DFT results

Formula & Space group & System & Functional & Remark & Result & experiment \\
\hline
orthorhombic LiMnNbO$_4$ & Imma, #74 & - & MACE-MPA-0 (machine-learned potential) & not the ground state & volume 13 Å³/atom & - \\
Nb3AlC2 & P63/mmc & - & MACE-MPA-0 (machine-learned potential) & - & volume 14 Å³/atom & - \\
monoclinic AlB$_2$N$_3$ & C2/m, #12 & - & r²SCAN+rVV10 & doubtful: it includes the strain energy of another functional's geometry & energy of formation -1.1 eV/atom & - \\
Y2GeSiO7 & Cm & - & r²SCAN & - & lattice constant a 6.948 Å; lattice constant b 9.067 Å; lattice constant c 4.841 Å; density 4.347 g/cm³; mean distance to the nearest neighbour 1.779 Å; β of the conventional cell 102.0 ° & - \\
marcasite-type RuSb$_2$ & - & +2% equibiaxial strain in (001), other strain components zero & r²SCAN & - & lowest optical phonon at the zone centre (negative if imaginary) 90.10 cm⁻¹ & - \\
cubic TiSi & Pm$\bar{3}$m, #221 & - & LDA & - & volume 14 Å³/atom & - \\
wurtzite InSb & - & - & GGA-PBEsol & - & volume 35 Å³/atom & InSb (F-43m): volume 33.98 Å³/atom (diffraction) \\
K6CSe & P-6m2 & - & AM05 & doubtful & density of states within about 0.2 eV of the Fermi level 0.437 states/eV per atom & - \\
tetragonal LaRh$_2$Ge$_2$ & I4/mmm, #139 & - & GGA-PBE & - & density of states within about 0.2 eV of the Fermi level 0.538 states/eV per atom & - \\
monoclinic NbMoCN & C2, #5 & -1% biaxial strain parallel to (001) & rSCAN & - & density of states within about 0.2 eV of the Fermi level 0.151 states/eV per atom; energy relative to the unstrained cell 4.967 meV/atom; mean in-plane stress, positive in tension -7.489 GPa & - \\
rhombohedral Li$_8$VO$_6$ & R$\bar{3}$, #148 & +2.25% equibiaxial strain in (0001), other strain components zero & GGA-PBE & doubtful & spin polarisation near the Fermi level 99.69 % & - \\
HgInGaSe4 & Aem2 & - & PET-OMat-S (machine-learned potential) & - & shear modulus (Hill average) 14.57 GPa; Young's modulus (Hill average) 37.05 GPa & - \\
rhombohedral PbNb$_2$O$_6$ & R3, #146 & +1.5% biaxial strain parallel to (0001) & GGA-PBEsol & - & volume 14 Å³/atom & unstrained PbNb2O6 (R3m): volume 13.62 Å³/atom (diffraction) \\
LiMg2Mn3O8 & R3m & at 15 GPa & r²SCAN & - & net moment 0.6 μB/atom & - \\
monoclinic NbMo$_3$C$_2$N$_2$ & Pm, #6 & -2.4% biaxial strain parallel to (010) & r²SCAN & - & volume 10 Å³/atom & - \\
tetragonal Co$_4$Hf$_4$Si$_7$ & I4/mmm, #139 & -3% equibiaxial strain in (001), other strain components zero & GGA-PBE & - & theoretical band gap 0.0 eV & - \\
monoclinic TiVSi$_4$ & P2/c, #13 & ε_[100] = +1%, uniaxial & r²SCAN & - & volume 13 Å³/atom & - \\
Mn5SbO12 & C2/m & +3.6% biaxial strain in the (001) plane & PBE+D3(BJ) & - & volume 12 Å³/atom & - \\
cubic CaSrTi$_2$O$_6$ & Fm$\bar{3}$m, #225 & - & SevenNet-0 (machine-learned potential) & - & longitudinal speed of sound in a polycrystal 8.297 km/s; transverse speed of sound in a polycrystal 4.736 km/s; elastic Debye temperature 684.0 K & - \\
InGaP2 & R3m & on the lattice of InGaAs2 & GGA-PBEsol & - & elastic constant C44 32.64 GPa; Poisson's ratio (Hill average) 0.165; longitudinal speed of sound in a polycrystal 4.686 km/s; transverse speed of sound in a polycrystal 2.968 km/s; elastic Debye temperature 330.4 K & - \\
PdCoSi4 & P4/mmm & - & SevenNet-l3i5 (machine-learned potential) & doubtful: it relaxed to a cell whose proportions differ from the given one's by over 8% & energy of formation -0.4 eV/atom & - \\
rhombohedral Ti$_2$CSi & R$\bar{3}$m, #166 & +1.5% equibiaxial strain in (10$\bar{1}$0), other strain components zero & GGA-PBEsol & - & theoretical band gap 0.0 eV & - \\
ε-FeSi & P213 & - & SevenNet-0 (machine-learned potential) & - & lowest optical phonon at the zone centre (negative if imaginary) 112.6 cm⁻¹ & - \\
cubic BaSrTi$_2$O$_6$ & Fm$\bar{3}$m, #225 & - & rigid-ion Morse (force field) & - & lowest optical phonon at the zone centre (negative if imaginary) 131.6 cm⁻¹ & - \\